DFT results

## PbSb2O6-type CaSb$_{2}$O$_{6}$ (No. 162), (10$\bar{1}$0) in-plane biaxial strain of +1.6%
DFT-PBEsol results
volume: 13.7 Å³ per atom
measured: unstrained CaSb2O6 (P-31m): volume 13.27 Å³/atom (294 K, diffraction)

## θ-Ga$_{2}$Cu
DFT (LDA) results
volume: 14.7 Å³ per atom
measured: volume 15.59 Å³/atom (diffraction)

## FeRuBa$_{2}$O$_{6}$ (No. 164)
PBE+U results
volume: 13.7 Å³ per atom

## 19H-SiC
PET-OMAD-S+D3(BJ) (machine-learned potential) results
volume: 10.2 Å³ per atom
measured: volume 10.34 Å³/atom (diffraction)

## CaF$_{2}$ (No. 136)
PBE+U results
volume: 16.3 Å³ per atom
measured: CaF2 (Fm-3m): volume 13.58 Å³/atom (diffraction)

## MoBiLiO$_{6}$ (No. 74)
r2SCAN+rVV10 results
volume: 15.7 Å³ per atom

## Ga$_{3}$PAs$_{2}$ (No. 156), under 2 GPa pressure
DFT-PBE results
volume: 22.1 Å³ per atom

## Al$_{2}$CuAg (No. 187), (0001) in-plane biaxial strain of -1%
EAM (force field) results
remark: doubtful: it relaxed to a cell whose proportions differ from the given one's by over 8%
volume: 15.5 Å³ per atom